DFT results

crystal  symmetry  system  functional  remark  result  measured
α-SnS  Pnma  -  rVV10  -  volume per atom 26.0 Å³/atom  volume = 24.19 Å³/atom (diffraction)
TaNb2N3  I4/mmm  -  LAK  -  density of electronic states g(E) within roughly 0.2 eV on either side of the Fermi level 0.418 states/eV per atom  -
ZrTi2N3  C2/c  -  PET-OMat-S (machine-learned potential)  -  bulk modulus K 245 GPa  -
RuRhAl  I4mm  -  DFT (PBE)  -  density of electronic states g(E) within roughly 0.2 eV on either side of the Fermi level 1.383 states/eV per atom; Fermi velocity averaged over the Fermi surface 2.502 10⁵ m/s  -
Cr6Fe6C  Fd-3m  -  DFT (PBE)  -  ΔE_f 0.12 eV atom⁻¹  -
HgZnO2  P3m1  -  SevenNet-l3i5 (machine-learned potential)  -  volume per atom 15.2 Å³/atom  -
FeOsBi2I2  P2/m  biaxially strained by +1.5% in the (100) plane  DFT (PBEsol)  -  density of electronic states g(E) within roughly 0.2 eV on either side of the Fermi level 0.659 states/eV per atom; spin polarization around the Fermi energy -8.86 %; largest on-site spin moment 0.794 μ_B; strain energy 4.062 meV per atom; mean biaxial stress (tension positive) 1.746 GPa  -
Ge2S2TeSe  -  sheet, -1.6% biaxial strain in its plane  r2SCAN meta-GGA  doubtful  work function 4.71 eV  -
ordered AlP0.5As0.5  R3m  shear strain of +3.6% between the [0001] and [1-100] directions  GFN1-xTB (tight binding)  -  strain energy 2.405 meV per atom; tangential stress 0.982 GPa  -
PbSiC2  P3m1  -1.5% biaxial strain in the (10-10) plane, other dimensions held  PET-OMat-S (machine-learned potential)  -  min. optical phonon freq. at Γ (imag. as negative) 130.6 cm-1  -
Pb2HfNbO6  P4/mmm  biaxially strained by +2.4% in the (110) plane  DFT (PBEsol)  -  density of electronic states g(E) within roughly 0.2 eV on either side of the Fermi level 0.436 states/eV per atom; strain energy 16.33 meV per atom; mean biaxial stress (tension positive) 7.950 GPa  -
LuInAl2O6  Cm  -  HSE06 hybrid DFT  -  computed band gap 4.93 eV  -